Calculated properties

According to DFT-HSE06, RbFeF4 (P4/mmm, No. 123) has a calculated band gap E_g of 4.77 eV.

According to DFT-PBEsol, ordered Hf0.2Zr0.8Se2 (I4/m, No. 87) has a calculated band gap E_g of 0.00 eV.

According to rSCAN, RuO2 (Fm-3m, No. 225) (at a pressure of 3 GPa) has a calculated band gap E_g of 0.99 eV. In the lab, RuO2 (P42/mnm) at ambient pressure shows a band gap of 0 eV (a metal, no gap).

According to DFT-PBEsol, carobbiite (KF) (uniaxial strain ∥ [001]: -1%) has a calculated band gap E_g of 6.15 eV. In the lab, unstrained KF (Fm-3m) shows a band gap of 10.8 eV.

According to LAK, hexagonal close-packed Zr has a calculated band gap E_g of 0.00 eV. When it is measured, the band gap is 0 eV (hexagonal, a metal, no gap).

At the HSE06@PBE level, ordered In0.5Ga0.5Se (R3m, No. 160) (uniaxial strain ∥ [11-20]: +3.6%) shows a calculated band gap E_g of 0.50 eV.

At the HSE06@PBE level, a free-standing 2D crystal of SnSSe (uniaxial ε = -1.2% along the shortest lattice translation) shows a calculated band gap E_g of 1.59 eV.

At the HSEsol level, tetragonal perovskite BaTiO3 ((100)-plane biaxial strain: -0.75%) shows a calculated band gap E_g of 3.26 eV. Experimentally, unstrained BaTiO3 (tetragonal, P4mm) has a band gap of 3.3 eV.